formula & space group & case & functional & remark & result & observed \\
\hline
alpha-CF$_{4}$ & C2/c, #15 & - & BEEF-vdW & doubtful: the pseudopotential, basis or grid may have caused an error & V/N 13 Å³/atom & volume = 13.28 Å³/atom (diffraction) \\
Na$_{2}$LiPSe$_{4}$ & I$\bar{4}$, #82 & - & AM05 & - & electron band mass 0.81 m_0 & - \\
ZnCN$_{2}$ & R$\bar{3}$m, #166 & - & r2SCAN+rVV10 & - & K$_{0}$ 129 GPa & - \\
Rb$_{5}$AgO$_{2}$Te & P4/mmm, #123 & - & mBEEF & - & formation energy -1.1 eV/atom & - \\
Ba$_{2}$Hg$_{3}$Ga & Pmm2, #25 & - & HISS & - & lowest optical-branch frequency at the BZ center (negative for an imaginary mode) 46.44 cm-1 & - \\
BaSrCa$_{2}$Zn$_{2}$Te$_{6}$ & Amm2, #38 & - & HISS & - & electron band mass 0.35 m_0 & - \\
Nb$_{2}$Al & I4/mmm, #139 & - & HSE06 & - & calculated energy gap 0.0 eV & Nb2Al (P42/mnm): band gap = 0 eV (a metal, no gap) \\
MgCdPb2P4 & I-4 & - & HISS & - & calculated direct gap E$_{g}$,dir 0.926 eV & - \\
CSi3 & P-6m2 & - & HSE06 & - & lowest optical-branch frequency at the BZ center (negative for an imaginary mode) 84.53 cm-1 & - \\
Sc$_{2}$SnP & Cmcm, #63 & lattice parameters set to Sc$_{2}$GaP values & LAK & - & density of states within about 0.2 eV of the Fermi energy 0.341 states/eV per atom & - \\
CsSbCl$_{6}$ & R$\bar{3}$, #148 & biaxially strained by +2.4% in the (0001) plane & WC & - & total energy per atom referenced to zero strain -0.496 meV atom⁻¹; average of the two in-plane principal stresses (tension taken as positive) 0.157 GPa & - \\
NaTaOCl4 & C2 & - & DD-r2SCANH+SOC & - & calculated energy gap 5.0 eV & - \\
Be2CdZn3Te6 & P3m1 & +4.5% shear strain between [1-100] and [11-20] & HSE06 & - & calculated energy gap 2.0 eV & - \\
MgCr$_{2}$SnO$_{6}$ & R3, #146 & - & HISS & - & electron band mass 1.50 m_0 & - \\
MgPt2In & I4/mmm & +1.5% biaxial strain in the (001) plane & HSE06 & - & calculated energy gap 0.0 eV & - \\
Ra$_{3}$Sr$_{3}$S$_{5}$O & Cm, #8 & - & PET-MAD-S 1.6+D3(BJ) (machine-learned potential) & - & transverse wave speed c$_{T}$ in a polycrystalline solid 2.206 km s⁻¹; Θ$_{D}$ (elastic) 236.1 K & - \\
SrPb$_{4}$Se$_{2}$S$_{3}$ & Immm, #71 & - & LDA & - & V/N 26 Å³/atom & - \\
WSe3 & Pm-3m & +0.8% biaxial strain in the (001) plane & vdW-DF-cx & doubtful & lowest optical-branch frequency at the BZ center (negative for an imaginary mode) -73.50 cm-1 & - \\
GaSb & - & - & PET-OMAD-S (machine-learned potential) & - & V/N 29 Å³/atom & - \\
Al$_{4}$Sb$_{3}$As & P$\bar{4}$3m, #215 & - & PBEsol & - & V/N 27 Å³/atom & - \\
SSeTe2W2 & Pm, #6 & - & GLLB-SC & - & electron band mass 0.65 m_0 & - \\
W5Mo & P4/mmm & - & BLYP & - & V/N 17 Å³/atom & - \\
CuGaC$_{4}$P$_{4}$ & P$\bar{4}$3m, #215 & - & GAM & - & electron band mass 1.44 m_0 & - \\
SnSc$_{4}$Te$_{7}$ & P$\bar{3}$m1, #164 & - & LDA (VWN) & - & calculated direct gap E$_{g}$,dir 0.664 eV & - \\